Computed values

Formula & Symmetry & Case & Functional & Remark & Result & experimental value \\
\hline
La2W3O12 & C2/c & - & HSE & - & phonon thermal conductivity in the direction of highest conductivity at 300 K from HSE06 Boltzmann transport calculations 2.09 W/m-K & - \\
CaLaAlO4 & I4mm & - & HSE & - & phonon thermal conductivity in the direction of highest conductivity at 300 K from HSE06 Boltzmann transport calculations 7.20 W/m-K & - \\
zinc-blende CdTe & - & temperature: 300 & HSE & - & phonon thermal conductivity in the direction of highest conductivity at 300 K from HSE06 Boltzmann transport calculations 6.85 W/m-K; orientation-averaged phonon thermal conductivity at 300 K excluding phonon-isotope scattering (BTE with the HSE06 hybrid functional) 6.98 W/m-K; fraction of the scattering of heat-carrying phonons arising from four-phonon (4ph) processes in an HSE06 Boltzmann transport calculation at 300 K 23.4 %; phonon mean free path at which the normalized cumulative κ_L reaches 0.5 (BTE with HSE06, T = 300 K) 188.4 nm; a-axis lattice thermal conductivity at 300 K (BTE, HSE06) 6.85 W/m-K; κ_lat along the b axis at 300 K from the phonon Boltzmann equation in HSE06 6.85 W/m-K & thermal conductivity = 0.06 W/(cm K), or 6 W/(m K) (300 K) \\
FeO & C2/c & temperature: 300, grain: 1 & HSE & without scattering by spins & phonon thermal conductivity in the direction of highest conductivity at 300 K from HSE06 Boltzmann transport calculations 9.39 W/m-K; orientation-averaged phonon thermal conductivity at 300 K excluding phonon-isotope scattering (BTE with the HSE06 hybrid functional) 8.17 W/m-K; a-axis lattice thermal conductivity at 300 K (BTE, HSE06) 8.07 W/m-K; κ_lat along the b axis at 300 K from the phonon Boltzmann equation in HSE06 8.95 W/m-K; HSE06 lattice thermal conductivity κ_lat in the c direction at 300 K from the phonon Boltzmann equation 6.39 W/m-K & FeO (Fm-3m): thermal conductivity = 2.3 W/(m K) (polycrystal, 298 K, laser flash); FeO (wustite, Fm-3m): thermal conductivity = 10 W/(m K) (296 K) \\
double perovskite Ca2ScSbO6 & - & temperature: 300 & HSE & - & phonon thermal conductivity in the direction of highest conductivity at 300 K from HSE06 Boltzmann transport calculations 7.09 W/m-K; orientation-averaged phonon thermal conductivity at 300 K excluding phonon-isotope scattering (BTE with the HSE06 hybrid functional) 6.72 W/m-K; fraction of the scattering of heat-carrying phonons arising from four-phonon (4ph) processes in an HSE06 Boltzmann transport calculation at 300 K 9.2 %; phonon mean free path at which the normalized cumulative κ_L reaches 0.5 (BTE with HSE06, T = 300 K) 41.1 nm; a-axis lattice thermal conductivity at 300 K (BTE, HSE06) 6.53 W/m-K; κ_lat along the b axis at 300 K from the phonon Boltzmann equation in HSE06 6.48 W/m-K & - \\
SrSn(PO4)2 & C2/c & - & HSE & - & phonon thermal conductivity in the direction of highest conductivity at 300 K from HSE06 Boltzmann transport calculations 3.35 W/m-K & - \\
rutile-type FeF2 & - & temperature: 300 & HSE & without scattering by spins & phonon thermal conductivity in the direction of highest conductivity at 300 K from HSE06 Boltzmann transport calculations 10.61 W/m-K; orientation-averaged phonon thermal conductivity at 300 K excluding phonon-isotope scattering (BTE with the HSE06 hybrid functional) 8.78 W/m-K; a-axis lattice thermal conductivity at 300 K (BTE, HSE06) 7.84 W/m-K; κ_lat along the b axis at 300 K from the phonon Boltzmann equation in HSE06 7.84 W/m-K; HSE06 lattice thermal conductivity κ_lat in the c direction at 300 K from the phonon Boltzmann equation 10.61 W/m-K & - \\
Y2O2Se & P-3m1 & - & HSE & - & phonon thermal conductivity in the direction of highest conductivity at 300 K from HSE06 Boltzmann transport calculations 14.75 W/m-K & - \\
Cu2BeGeS4 & I-42m & - & HSE & - & phonon thermal conductivity in the direction of highest conductivity at 300 K from HSE06 Boltzmann transport calculations 8.83 W/m-K & - \\
Ca2InSbN4 & Pmn21 & - & HSE & - & phonon thermal conductivity in the direction of highest conductivity at 300 K from HSE06 Boltzmann transport calculations 23.38 W/m-K & - \\
CdP4 & P2_1/c & - & HSE & - & phonon thermal conductivity in the direction of highest conductivity at 300 K from HSE06 Boltzmann transport calculations 1.31 W/m-K & - \\
AgCuHgSnTe4 & I-4 & temperature: 300 & HSE & - & phonon thermal conductivity in the direction of highest conductivity at 300 K from HSE06 Boltzmann transport calculations 1.79 W/m-K; orientation-averaged phonon thermal conductivity at 300 K excluding phonon-isotope scattering (BTE with the HSE06 hybrid functional) 1.73 W/m-K; fraction of the scattering of heat-carrying phonons arising from four-phonon (4ph) processes in an HSE06 Boltzmann transport calculation at 300 K 21.0 %; phonon mean free path at which the normalized cumulative κ_L reaches 0.5 (BTE with HSE06, T = 300 K) 154.8 nm; a-axis lattice thermal conductivity at 300 K (BTE, HSE06) 1.79 W/m-K; κ_lat along the b axis at 300 K from the phonon Boltzmann equation in HSE06 1.79 W/m-K & - \\
Ba3Ir2O9 & R-3c & temperature: 300 & HSE & without scattering by spins & phonon thermal conductivity in the direction of highest conductivity at 300 K from HSE06 Boltzmann transport calculations 1.04 W/m-K; orientation-averaged phonon thermal conductivity at 300 K excluding phonon-isotope scattering (BTE with the HSE06 hybrid functional) 0.99 W/m-K; a-axis lattice thermal conductivity at 300 K (BTE, HSE06) 0.96 W/m-K; κ_lat along the b axis at 300 K from the phonon Boltzmann equation in HSE06 0.96 W/m-K; HSE06 lattice thermal conductivity κ_lat in the c direction at 300 K from the phonon Boltzmann equation 1.04 W/m-K & - \\
Ca4Nb2O9 & P-3c1 & - & HSE & - & phonon thermal conductivity in the direction of highest conductivity at 300 K from HSE06 Boltzmann transport calculations 4.58 W/m-K & - \\
rock-salt ScAs & - & temperature: 300, grain: 20 & HSE & without scattering by electrons; metallic, and in good metals electrons carry most of the heat; the lattice part leaves out scattering by electrons, so may be too high & phonon thermal conductivity in the direction of highest conductivity at 300 K from HSE06 Boltzmann transport calculations 40.79 W/m-K; orientation-averaged phonon thermal conductivity at 300 K excluding phonon-isotope scattering (BTE with the HSE06 hybrid functional) 40.79 W/m-K; a-axis lattice thermal conductivity at 300 K (BTE, HSE06) 40.79 W/m-K; κ_lat along the b axis at 300 K from the phonon Boltzmann equation in HSE06 40.79 W/m-K; HSE06 lattice thermal conductivity κ_lat in the c direction at 300 K from the phonon Boltzmann equation 40.79 W/m-K & - \\
Ga2Te3 & Cc & - & HSE & - & phonon thermal conductivity in the direction of highest conductivity at 300 K from HSE06 Boltzmann transport calculations 3.55 W/m-K & - \\
Y2ZrO5 & Pnma & temperature: 300 & HSE & - & phonon thermal conductivity in the direction of highest conductivity at 300 K from HSE06 Boltzmann transport calculations 1.76 W/m-K; orientation-averaged phonon thermal conductivity at 300 K excluding phonon-isotope scattering (BTE with the HSE06 hybrid functional) 1.60 W/m-K; fraction of the scattering of heat-carrying phonons arising from four-phonon (4ph) processes in an HSE06 Boltzmann transport calculation at 300 K 15.2 %; phonon mean free path at which the normalized cumulative κ_L reaches 0.5 (BTE with HSE06, T = 300 K) 6.3 nm; a-axis lattice thermal conductivity at 300 K (BTE, HSE06) 1.49 W/m-K; κ_lat along the b axis at 300 K from the phonon Boltzmann equation in HSE06 1.54 W/m-K & - \\
BaLa2ZnO5 & I4/mcm & temperature: 300 & HSE & - & phonon thermal conductivity in the direction of highest conductivity at 300 K from HSE06 Boltzmann transport calculations 2.28 W/m-K; orientation-averaged phonon thermal conductivity at 300 K excluding phonon-isotope scattering (BTE with the HSE06 hybrid functional) 2.11 W/m-K; fraction of the scattering of heat-carrying phonons arising from four-phonon (4ph) processes in an HSE06 Boltzmann transport calculation at 300 K 13.2 %; phonon mean free path at which the normalized cumulative κ_L reaches 0.5 (BTE with HSE06, T = 300 K) 11.2 nm; a-axis lattice thermal conductivity at 300 K (BTE, HSE06) 2.02 W/m-K; κ_lat along the b axis at 300 K from the phonon Boltzmann equation in HSE06 2.02 W/m-K & - \\
CuPtF6 & P-1 & temperature: 300 & HSE & without scattering by spins & phonon thermal conductivity in the direction of highest conductivity at 300 K from HSE06 Boltzmann transport calculations 3.59 W/m-K; orientation-averaged phonon thermal conductivity at 300 K excluding phonon-isotope scattering (BTE with the HSE06 hybrid functional) 2.86 W/m-K; a-axis lattice thermal conductivity at 300 K (BTE, HSE06) 2.45 W/m-K; κ_lat along the b axis at 300 K from the phonon Boltzmann equation in HSE06 2.54 W/m-K; HSE06 lattice thermal conductivity κ_lat in the c direction at 300 K from the phonon Boltzmann equation 2.67 W/m-K & - \\
Li2CaGeO4 & I-42m & temperature: 300 & HSE & - & phonon thermal conductivity in the direction of highest conductivity at 300 K from HSE06 Boltzmann transport calculations 7.21 W/m-K; orientation-averaged phonon thermal conductivity at 300 K excluding phonon-isotope scattering (BTE with the HSE06 hybrid functional) 6.46 W/m-K; fraction of the scattering of heat-carrying phonons arising from four-phonon (4ph) processes in an HSE06 Boltzmann transport calculation at 300 K 15.1 %; phonon mean free path at which the normalized cumulative κ_L reaches 0.5 (BTE with HSE06, T = 300 K) 19.0 nm; a-axis lattice thermal conductivity at 300 K (BTE, HSE06) 7.21 W/m-K; κ_lat along the b axis at 300 K from the phonon Boltzmann equation in HSE06 7.21 W/m-K & - \\
KInTe2 & I4/mcm & - & HSE & - & phonon thermal conductivity in the direction of highest conductivity at 300 K from HSE06 Boltzmann transport calculations 2.31 W/m-K & - \\
SiSe & Cmc21 & temperature: 300 & HSE06+D3 & - & phonon thermal conductivity in the direction of highest conductivity at 300 K from HSE06 Boltzmann transport calculations 18.27 W/m-K; orientation-averaged phonon thermal conductivity at 300 K excluding phonon-isotope scattering (BTE with the HSE06 hybrid functional) 11.94 W/m-K; fraction of the scattering of heat-carrying phonons arising from four-phonon (4ph) processes in an HSE06 Boltzmann transport calculation at 300 K 16.0 %; phonon mean free path at which the normalized cumulative κ_L reaches 0.5 (BTE with HSE06, T = 300 K) 28.4 nm; a-axis lattice thermal conductivity at 300 K (BTE, HSE06) 18.27 W/m-K; κ_lat along the b axis at 300 K from the phonon Boltzmann equation in HSE06 1.70 W/m-K & - \\
ordered Mg0.75Zn0.25S & Pmn2_1 & temperature: 300 & HSE & - & phonon thermal conductivity in the direction of highest conductivity at 300 K from HSE06 Boltzmann transport calculations 14.43 W/m-K; orientation-averaged phonon thermal conductivity at 300 K excluding phonon-isotope scattering (BTE with the HSE06 hybrid functional) 14.47 W/m-K; fraction of the scattering of heat-carrying phonons arising from four-phonon (4ph) processes in an HSE06 Boltzmann transport calculation at 300 K 9.1 %; phonon mean free path at which the normalized cumulative κ_L reaches 0.5 (BTE with HSE06, T = 300 K) 96.8 nm; a-axis lattice thermal conductivity at 300 K (BTE, HSE06) 14.16 W/m-K; κ_lat along the b axis at 300 K from the phonon Boltzmann equation in HSE06 12.83 W/m-K & - \\
LiSrAs & Pnma & - & HSE & - & phonon thermal conductivity in the direction of highest conductivity at 300 K from HSE06 Boltzmann transport calculations 3.41 W/m-K & - \\